Within r2SCAN, monoclinic Sr2Ge3O8 [C2/m] is found to have a cell volume per atom of 12.7 Å³/atom.

Within HSE06, tetragonal SnGeSi6 [I-4] is found to have a cell volume per atom of 21.9 Å³/atom.

triclinic Cu2ZnGeS3Te [P1] was studied in PBEsol, where its cell volume per atom equals 20.2 Å³/atom.

Experimentally, GaPO4 (P3121) has a volume of 12.74 Å³/atom (293 K, diffraction). hexagonal GaPO4 [P6_222] was studied in r2SCAN, where its cell volume per atom equals 15.1 Å³/atom.